Compound; Symmetry; Case; Functional; Remark; Calculated minimum direct band gap [eV]; observed
rock-salt AgCl; Fm-3m; on the lattice of AgBr; HSE06 hybrid DFT; -; 4.200; unstrained AgCl (Fm-3m): smallest direct gap = 5.15 eV (single crystal, direct transition at zone centre)
HfZr3O8; Pmm2; +1% biaxial strain in the (010) plane; HSE06@PBE; -; 6.209; -
In2Ba3O6; I4/mmm; -; DFT (PBE); -; 1.429; -
Ga5As4Sb; Cm; +4.5% uniaxial strain along [010]; PBE+D3; -; 0.198; -
In2Al3NP4; Cm; +2% biaxial strain in the (010) plane; HSE06@PBE; -; 1.129; -
MgHgSe2; P-4m2; -; DFT (PBE); -; 0.555; -
Ge5Si9; C2; +1.6% biaxial strain in the (001) plane, other dimensions held; GFN1-xTB (tight binding); -; 0.648; -
BiTlCs2Br6; Fm-3m; -2.4% biaxial strain in the (001) plane, other dimensions held; HSE06@PBE; -; 1.877; -
CdSO4; Cmcm; -; DFT-LDA; -; 3.777; -
Al2GaP2As; P3m1; +1% uniaxial strain along [11-20]; DFT (PBE); -; 1.454; -
antifluorite SnK2Cl6; -; +2% uniaxial strain along [111], other dimensions held; PBE0@PBE; -; 4.566; -
SnPbAs2; R3m; -; HSE06@PBE; doubtful: the step to a band edge, which was taken from another method's bands, may not hold here; 0.805; -
ZnCdSe2; P3m1; on the lattice of HgZnSe2; DFT-LDA; -; 0.464; unstrained ZnCdSe2 (alloy, F-43m): band gap = 2.1 eV (experimental value quoted from Adachi's 2009 compilation)
AlGa3Y4N8; P-4; -; r2SCAN meta-GGA; -; 2.400; -
CaO; -; -; HSE06@PBE; -; 6.042; smallest direct gap = 7.08 eV (assigned to Γ though others put the least direct gap at X, at an unstated temperature)
SnGe2Si3N8; Pm; -1% uniaxial strain along [001]; DFT (PBE); -; 2.450; -
CsCl-type CsBr; Pm-3m; on the lattice of CsAu; GW (G0W0 from PBE); -; 6.606; unstrained CsBr (CsCl type, Pm-3m): band gap = 7.3 eV (mostly low-temperature values)
CsAsBr4; Cmmm; on the lattice of CsAsI4; HSE06@PBE; -; 2.404; -
Sn7Ge3Si2; P3m1; -; HSEsol; -; 0.151; -
Al3InP4; P-43m; -0.5% biaxial strain in the (001) plane; DFT (PBE); -; 1.766; -
chalcopyrite CuAlSe2; I-42d; +3% biaxial strain in the (001) plane; HSE06 hybrid DFT; -; 2.128; unstrained CuAlSe2 (I-42d): band gap = 2.67 eV (295 K)
Mg2SiO4; P-3m1; -; r2SCAN meta-GGA; -; 5.642; Mg2SiO4 (forsterite, Pnma): band gap = 7.8 eV
cubic AlP; -; -0.8% biaxial strain in the (001) plane; HSE06 hybrid DFT; -; 4.044; unstrained AlP (F-43m): smallest direct gap = 3.62 eV
TiCs4GeCl12; R-3m; -; HSE03; -; 3.390; -